DFT results

- Fe₂CoAl (P4/mmm, no. 123): EAM (force field) (remark: doubtful: it relaxed to a cell whose proportions differ from the given one's by over 8%) volume per atom 12.4 Å³/atom
- MoAl₃ (I4/mmm, no. 139), [110] axis strained uniaxially by -0.8%: DFT-PBEsol volume per atom 14.7 Å³/atom; vs observed: unstrained MoAl3 (Cm): volume 15.11 Å³/atom (diffraction)
- ordered ZnS₀.₈Se₀.₂ (I-4m2, no. 119): Stillinger-Weber (force field) volume per atom 20.4 Å³/atom
- GeIn₂S₂Te₂ (R3m, no. 160), under 1.5 GPa: DFT (LDA) volume per atom 23.5 Å³/atom
- TaNb₅As₂P₄ (Imm2, no. 44): SevenNet-0 (machine-learned potential) volume per atom 16.8 Å³/atom
- In₄ScSbAs₅N (P3m1, no. 156): DFT-PBEsol volume per atom 26.8 Å³/atom
- Y₂MnSe₄ (P3m1, no. 156), under 1.5 GPa: DFT-PBEsol volume per atom 30.0 Å³/atom
- ordered Ge₂.₅Si₀.₅C (R3m, no. 160), (0001)-plane biaxial strain: -1%: GFN1-xTB (tight binding) volume per atom 17.9 Å³/atom
- SrCaZr2O6 (P4/mmm): rigid-ion Morse (force field) volume per atom 14.2 Å³/atom
- YHf₂Zr (Pmm2, no. 25): revPBE volume per atom 25.1 Å³/atom
- ordered Ta₀.₅Nb₀.₅O₂ (Cmmm, no. 65), under 6 GPa: DFT-PBE volume per atom 11.9 Å³/atom
- InB2N3 (Fmm2): r²SCAN+rVV10 volume per atom 10.8 Å³/atom